First-principles data

Crystal  Space group  Case  Theory  Remark  Result  measured
Ca3BN3  P4/mmm  -  DFT-PBEsol  -  softest optical mode frequency at q = 0 (negative if unstable) 106.5 cm-1; directionally averaged lattice thermal conductivity κ_L at room temperature 10.24 W/m·K; in-plane (⊥ c) lattice thermal conductivity at room temperature 12.79 W/m·K; c-axis κ_lat at room temperature 5.145 W/m·K; κ_l,avg (300 K, no isotope scattering) 10.49 W/m·K  -
Y2AlSi2  Immm  -1% biaxial strain in the (001) plane  DFT-r2SCAN  -  lattice parameter a 4.036 Å; lattice parameter b 5.653 Å; cell parameter along the c axis 8.801 Å; volumetric mass density 4.316 g cm⁻³; average nearest-neighbor distance ⟨d_NN⟩ 2.668 Å; shortest bond length from Si to its first coordination sphere 2.385 Å  Y2AlSi2 (Immm): a = 4.05, b = 5.748, c = 8.663 Å (diffraction, on the paper's own axes)
BAl4Sb5  Cm, no. 8  -  OFR2  -  enthalpy of formation -0.04 eV atom⁻¹  -
Ca4PCl5  C2/m  -2% uniaxial strain along [100]  DFT-PBEsol  -  softest optical mode frequency at q = 0 (negative if unstable) 55.97 cm-1; direction-averaged optical dielectric constant 3.676; orientationally averaged refractive index in the long-wavelength limit 1.917  -
SnCu4  I4/m, no. 87  (001)-plane biaxial strain: +1.6%  DFT (LDA)  -  DOS near E_F (about ±0.2 eV) 0.269 states/eV per atom  -
ordered BeZn0.5Hg0.5Se2  I-4, no. 82  -  DFT-r2SCAN  -  volumetric mass density 5.914 g cm⁻³; average nearest-neighbor distance ⟨d_NN⟩ 2.323 Å; lattice parameter a 5.584 Å; cell parameter along the c axis 10.80 Å; mean Zn-site bond distance (CN = 4) 2.472 Å  -
AuTi2  I4/mmm, no. 139  -  DFT-r2SCAN  -  softest optical mode frequency at q = 0 (negative if unstable) 120.5 cm-1  -
Ba2ZnO2Br2  C2/m  -  r²SCAN+D4  -  direction-averaged optical dielectric constant 3.518; orientationally averaged refractive index in the long-wavelength limit 1.876  -
B5N3PAs  Imm2  -  SG4  -  incompressibility 254 GPa  -
ordered CdSiP0.5Sb1.5  C2, no. 5  -  MACE-MPA-0 (machine-learned potential)  -  incompressibility 45 GPa  -
Ti2TaSn  P4/mmm  -  DFT-r2SCAN  -  mean atomic volume 18.1 Å^3/atom  -
SiC2N4  Pn-3m, no. 224  -  r²SCAN+D4  -  mean atomic volume 20.9 Å^3/atom  -
BaSb  P-6m2  -  DFT (LDA)  doubtful: it includes the strain energy of another functional's geometry  enthalpy of formation -0.96 eV atom⁻¹  -
1T-titanium disulfide  P-3m1, no. 164  shear strain of +2.4% between the [1-100] and [11-20] directions  r²SCAN+D3(BJ)  -  average nearest-neighbor distance ⟨d_NN⟩ 2.405 Å; shortest bond length from S to its first coordination sphere 2.405 Å; largest S–ligand distance in the first coordination shell 2.427 Å  -
SnCa2Se3  P-3m1, no. 164  -  DFT-PBEsol  -  softest optical mode frequency at q = 0 (negative if unstable) 61.48 cm-1  -
FeIn2Si  P63/mmc  -  DFT-PBEsol  -  enthalpy of formation 0.11 eV atom⁻¹  -
Cs2SiS3  C2/m, no. 12  -  AM05  -  theoretical smallest valence-to-conduction band gap at the same k-point 2.937 eV  -
Ba2GaSn  Amm2  -  r²SCAN+D3(BJ)  -  DOS near E_F (about ±0.2 eV) 0.718 states/eV per atom; mean carrier speed at the Fermi energy 2.196 10⁵ m/s  -
HfTi2S5Se  P3m1  on the lattice of HfZr2S5Se  HISS  -  theoretical energy gap 1.17 eV  -
wurtzite HgS  P63mc  -  rev-vdW-DF2  -  softest optical mode frequency at q = 0 (negative if unstable) 19.85 cm-1  -
Pb3SrS4  Cmmm, no. 65  -  mBJ  doubtful  hole eff. mass (directional harmonic avg.) 0.200 m_0  -
Al2RhTi  P4/mmm, no. 123  -  DFT-PBEsol  -  incompressibility 150 GPa  -
Cu4CdS4Se  R3m, no. 160  -  DFT-PBEsol  -  softest optical mode frequency at q = 0 (negative if unstable) 29.27 cm-1  -
In4Cu2Ni  R-3m, no. 166  constrained to the NiAu2In4 lattice  DFT-r2SCAN  -  theoretical energy gap 0.00 eV  -
ScFe2CrN  P4/mmm, no. 123  -  DFT-r2SCAN  -  DOS near E_F (about ±0.4 eV) 0.560 states/eV per atom; spin polarisation in the vicinity of the Fermi level -1.98 %; max. Γ phonon freq. (computed cell) 635.8 cm-1; largest atomic spin magnetic moment 2.164 μB  -
PtHfSrBaO6  Cm, no. 8  -  DFT-r2SCAN  doubtful  average electron effective mass 0.46 m_0  -
ordered In0.5Ga0.5As  Cm, no. 8  +1.5% biaxial strain parallel to (001), zero out-of-plane strain  r²SCAN+rVV10  -  E_strained − E_unstrained 5.188 meV per atom; direction-averaged in-plane stress σ_ip (positive for tension) 2.123 GPa  -
Al4Ru5Ti  P4/mmm, no. 123  -  PET-MAD-S 1.6 (machine-learned potential)  -  arithmetic mean of the Voigt and Reuss shear moduli 101.7 GPa; Hill-averaged Young's modulus 260.4 GPa; single-crystal elastic constant C11 326.6 GPa; single-crystal elastic constant C12 134.6 GPa; single-crystal elastic constant C13 131.4 GPa; single-crystal elastic constant C33 333.3 GPa  -
In2Al2GaBAs6  Cm, no. 8  -  DFT-HSE06  -  hole eff. mass (directional harmonic avg.) 0.185 m_0; mixing enthalpy with respect to Cm GaAl4BAs6 and Cm GaIn4BAs6 -4.301 meV per atom  -
CdNaCsSe2  I-4m2, no. 119  -  DFT-HSE06  -  theoretical smallest valence-to-conduction band gap at the same k-point 2.244 eV  -
N2H8AtCl  F-43m, no. 216  external pressure of 6 GPa  DFT-r2SCAN  -  mean atomic volume 10.0 Å^3/atom  -
ordered GaTa0.5Nb0.5O4  Cm, no. 8  -  DFT-r2SCAN  -  ε_s 14.2  -